At the r2SCAN+SOC level, Ba$_5$Sr$_3$Ca$_2$Zn$_2$ (space group I4mm) (ordered I4mm structure with 53% unlike-atom pairs) (remark: doubtful: it includes the strain energy of another functional's geometry) shows a heat of formation of 0.0 eV per atom.
At the LDA+U level, K2CuC2O6 (space group Fdd2) (at 9 GPa) shows a largest on-site spin moment of 0.613 μ_B.
At the DFT-r2SCAN level, PbTi$_4$O$_9$ (space group C2) shows an electron band mass of 4.05 m0.
At the rMS-RPBEl level, V$_2$Nb$_3$MoC$_4$ (space group P3m1) shows an atomic volume of 12 A^3/atom.
At the DFT-HSE06 level, Sr$_2$AlNbO$_6$ (space group P4/mmm) (-2% uniaxial strain parallel to [001]) shows an atomic volume of 12 A^3/atom.
At the rVV10 level, Zr3Se2Te4 (space group P-3m1) shows a second-order elastic constant C$_{33}$ of 43.37 GPa, a second-order elastic constant C$_{44}$ of 13.46 GPa and a Poisson's ratio from the Hill-averaged bulk and shear moduli of 0.236.
At the SCAN level, Au3InSb2 (space group Cmcm) (+1% uniaxial strain along [100]) shows a calculated E$_g$ of 0.0 eV.
At the MACE-MPA-0+D3(BJ) (machine-learned potential) level, CaHfSiGeO$_7$ (space group P1) shows a wavenumber of the lowest-lying optical phonon at the Brillouin zone centre (negative if imaginary) of 95.42 1/cm.
According to DFT-r2SCAN, Pt4CoAl5 (space group P4/mmm) (+1.5% shear strain between [001] and [100]) has a density of states within about 0.2 eV of the Fermi energy of 0.310 states/eV per atom, a near-E$_F$ spin polarization of 5.34 % and a largest on-site spin moment of 1.049 μ_B.
According to DFT-r2SCAN, TiPtAl (space group P6$_3$/mmc) has a calculated E$_g$ of 0.0 eV.
According to rVV10, CO2 (space group Pa-3) (at 2 GPa) (remark: doubtful: two programs disagree under rVV10) has a hole conductivity effective mass (directional harmonic mean) of 3.748 m0.
At the DFT-PBEsol level, MgPbSSe (space group P$\bar{6}$m2) (under biaxial strain of +0.8% in the (0001) plane) shows an E(ε) − E(0) of 0.922 meV per atom and an average of the two in-plane principal stresses (tension taken as positive) of 0.835 GPa.
According to DFT-PBEsol, R-phase NiTi (space group P$\bar{3}$) (under biaxial strain of -2% in the (0001) plane) has an atomic volume of 13 A^3/atom. In the lab, unstrained NiTi (P-3) shows a volume of 13.66 Å³/atom (diffraction).
According to GW (G0W0 from HSE06), Li2BaSiO4 (space group I-42m) (+1% biaxial strain in the (100) plane) has a lowest photon energy hν with α ≥ 10 μm⁻¹ of 8.580 eV, a 589 nm reflectivity of 6.100 %, a real part of the complex refractive index at 589 nm of 1.656, an extinction coefficient at 589 nm of 0.000, a real part of the complex refractive index at 193 nm of 1.814 and an extinction coefficient at 193 nm of 0.000.
At the RPA@r2SCAN level, CdSbP (space group R3m) (remark: doubtful: it includes the strain energy of another functional's geometry) shows a heat of formation of 0.2 eV per atom.
At the MS-PBEl level, Ru$_2$Pt$_7$ (space group P$\bar{3}$1m) shows a density of states within about 0.2 eV of the Fermi energy of 1.401 states/eV per atom.
According to DFT-PBEsol, Ni$_2$AuIn$_2$ (space group P3m1) (pressure: 16 GPa) has a density of states within about 0.2 eV of the Fermi energy of 0.465 states/eV per atom.
According to DFT-PBEsol, LaZnGa (space group C2/m) has a heat of formation of -0.6 eV per atom.
According to HISS, MgGe$_2$Sn$_2$O$_5$ (space group Cm) (at the lattice parameters of MgCd$_2$Sn$_2$O$_5$) (remark: doubtful: a control may not isolate what it is meant to, or may not be quite as described) has a calculated minimum vertical band gap of 2.532 eV and a hole conductivity effective mass (directional harmonic mean) of 1.231 m0.
At the DFT-r2SCAN level, CdBe$_4$S$_2$Se$_3$ (space group Imm2) (remark: doubtful) shows an electron band mass of 0.48 m0.
According to PBE0-1/3, LaAg$_5$S$_4$ (space group C2/m) has a calculated minimum vertical band gap of 2.442 eV.
According to PET-OMat-S (machine-learned potential), TiV$_2$CrN$_4$ (space group R3m) (remark: without LO-TO splitting) has a highest optical phonon frequency at Γ of 591 1/cm.
According to HSE12s+SOC, TaPt$_6$Sn (space group P4/mmm) has a density of states within about 0.2 eV of the Fermi energy of 0.396 states/eV per atom.
At the DFT-r2SCAN level, SbNiF$_6$ (space group R$\bar{3}$) (pressure: 3 GPa) shows a density of states within about 0.2 eV of the Fermi energy of 0.245 states/eV per atom, a near-E$_F$ spin polarization of -80.08 % and a largest on-site spin moment of 1.660 μ_B.